First-principles data

DFT-HSE06 predicts that hexagonal TaWIr6 in #187 (+2% biaxial strain parallel to (0001)) has a calculated band gap of 0.00 eV.

DFT-HSE06 gives monoclinic Mg3Al2P4 in #15 (at 3 gigapascals) a calculated band gap of 1.89 eV.

TM predicts that tetragonal Nb4Si4BiSb3 in #107 has a calculated band gap of 0.00 eV.

DFT-HSE06 gives tetragonal Hf2Ni2AlAs in #122 (+2% [001] uniaxial strain) a calculated band gap of 0.70 eV.

AM05 gives tetragonal ordered Fe3Ga0.5Al0.5 in #123 a calculated band gap of 0.00 eV.

r²SCAN+rVV10 predicts that monoclinic MnPt3Se8 in #12 has a calculated band gap of 0.00 eV.

HSE03 gives monoclinic Mo4ReS9Te in #8 (-2.4% biaxial strain parallel to (001)) a calculated band gap of 0.00 eV.

DFT-PBEsol gives orthorhombic ordered Cd0.25Hg0.75S0.25Te0.75 in #25 a calculated band gap of 0.00 eV.

r²SCAN0 predicts that monoclinic CH7N7O4 in #7 (+2.4% biaxial strain parallel to (001)) has a calculated band gap of 4.87 eV.

DFT-HSE06 predicts that cubic AuAsF6 in #225 has a calculated band gap of 2.18 eV.

DFT-HSE06 predicts that NiVO4 in Imma has a calculated band gap of 1.73 eV.

DFT-HSE06 gives PbRuO3 in Pnma (at 6 GPa) a calculated band gap of 0.00 eV.

HSE06@PBE gives tetragonal ordered Hf0.5Zr0.5O2 in #115 (+2.4% biaxial strain parallel to (001)) a calculated band gap of 5.81 eV.

PBEsol+D3(BJ) gives C5H4N2Se2 in P21/m (at 1 GPa) a calculated band gap of 0.00 eV.

DFT-HSE06 gives monoclinic ordered Pb3Cd2Se2Te0.5S2.5 in #6 a calculated band gap of 0.81 eV.

LAK gives X2-yttrium monosilicate in #15 a calculated band gap of 5.45 eV. In experiments on Y2SiO5 (C2/c), the optical gap is 6.69 eV (8 K).

MVS gives tetragonal Co4Cu in #87 (lattice parameters set to Ir4Cu values) a calculated band gap of 0.00 eV.

HISS gives tetragonal Ni3Ga in #139 (-0.75% [110] uniaxial strain) a calculated band gap of 0.00 eV. In the lab, unstrained Ni3Ga (Cu3Au type, Pm-3m) shows a band gap of 0 eV (a metal, no gap).

PBEsol0 gives rhombohedral LiZnSeH in #166 a calculated band gap of 3.77 eV.

PBEsol+DMFT gives rhombohedral C12H12CrO6 in #146 a calculated band gap of 3.41 eV.

DD-r²SCANH gives rhombohedral ordered Al0.75Ga0.25GeSe in #166 a calculated band gap of 1.51 eV.

M06-SX predicts that tetragonal Ba5Bi2OSe in #123 has a calculated band gap of 0.94 eV.

MGGAC gives NbPd2 in Immm (+2% uniaxial strain along [100]) a calculated band gap of 0.00 eV.

AM05 gives monoclinic FeMnSe3 in #11 a calculated band gap of 0.00 eV.